Compound  Symmetry  Functional  Mean atomic volume [Å3/atom]  experiment
Ga5Co2Y  Immm  r2SCAN  16.0  -
La6IrSe3S2  C2/m  r2SCAN+rVV10  27.1  -
Ti4GeC2S  P-6m2  r2SCAN  12.9  -
Ru2LaSi2N  I4/mmm  r2SCAN  16.0  -
FeMnRb2H6  P-3m1  r2SCAN  14.9  -
PtSc3N  Cmcm  r2SCAN  16.5  -
CaLaCuFeO6  Pc  r2SCAN+U  11.2  -
CsCl-type PbLi  -  r2SCAN  22.2  volume = 21.84 Å³/atom (diffraction)
YZr2Ga2  P4/mbm  r2SCAN  21.4  -
brannerite-type cobalt metavanadate  -  r2SCAN+U  11.2  CoV2O6 (C2): volume = 11.12 Å³/atom (diffraction)
Fe6CoIr  P4/mmm  r2SCAN  12.1  -
In2VTi3  P-3m1  r2SCAN  18.0  -
SmPd2As2  I4/mmm  r2SCAN  18.8  -
WCaSrBaO6  P-1  r2SCAN  14.4  -
LiTlTc2O8  C2/m  r2SCAN  16.7  -
ErSmS2Br2  Pmm2  r2SCAN+rVV10  29.4  -